Calculated properties

Compound	Symmetry	System	Functional	Remark	Result	experimental value
MgScNO	P4/mmm	Hf substituting for Sc, 1 in 8	MS-B86bl	-	calculated widest band gap in the vicinity of the Fermi level 1.175 eV; calculated HOMO-LUMO gap 0.000 eV	-
Hg2Zn5Se2Te5	#1	neutral V_Hg center (next to 1 Se and 3 Te), 28-site supercell	DFT-PBEsol	-	calculated widest band gap in the vicinity of the Fermi level 0.457 eV; calculated HOMO-LUMO gap 0.000 eV	-
CaHCl2	#2	Te_Cl center (site 1 of 2), 1/20 substitution	ωB97X	doubtful	calculated widest band gap in the vicinity of the Fermi level 6.114 eV	-
Bi3InO6	R-3	-	GW (G₀W₀@r2SCAN)	-	calculated widest band gap in the vicinity of the Fermi level 3.244 eV; calculated HOMO-LUMO gap 3.244 eV	-
Ga4AlAsSb4	#8	neutral V_Ga center (site 4 of 4), 30-site supercell	hybrid DFT (HSE06)	-	calculated widest band gap in the vicinity of the Fermi level 0.633 eV; calculated HOMO-LUMO gap 0.000 eV	-
AgH2SO5	#2	neutral V_H center (site 1 of 2), 36-site supercell	hybrid DFT (HSE06)	doubtful: the cells may be in different spin or electronic states, so their differences needn't come from the stated change	calculated widest band gap in the vicinity of the Fermi level 3.552 eV	-
monoclinic InVO4	#12	Te_In center (site 1 of 2), 12.5% Te substitution	HISS	doubtful: the cell isn't fully relaxed	calculated widest band gap in the vicinity of the Fermi level 2.376 eV; calculated HOMO-LUMO gap 1.906 eV; net spin magnetisation per cell 1 μB; maximum site-projected spin moment 0.169 μB	-
Mg6CdZnO8	#12	neutral V_O center (site 2 of 4), 32-site supercell	HISS	-	calculated widest band gap in the vicinity of the Fermi level 3.304 eV; calculated HOMO-LUMO gap 3.304 eV	-
wurtz-stannite Ag2CdSiS4	-	Nb_Cd center, 1/4 substitution	BEEF-vdW	-	calculated widest band gap in the vicinity of the Fermi level 1.169 eV; calculated HOMO-LUMO gap 0.000 eV	undoped Ag2CdSiS4 (Pmn21): band gap 2.56 eV (powder, diffuse reflectance)
InGaAl2N4	I-42m	-	DD-r2SCANH	-	calculated widest band gap in the vicinity of the Fermi level 3.747 eV; calculated HOMO-LUMO gap 3.747 eV	-
Sn3Ge4S3Te4	Cm	neutral S-on-Te antisite (site 3 of 4), 42-atom cell	hybrid DFT (HSE06)	-	calculated widest band gap in the vicinity of the Fermi level 0.683 eV; calculated HOMO-LUMO gap 0.683 eV	-
CN	#58	Cl_N center, 1/16 substitution	hybrid DFT (HSE06)	-	calculated widest band gap in the vicinity of the Fermi level 1.422 eV; calculated HOMO-LUMO gap 1.422 eV	-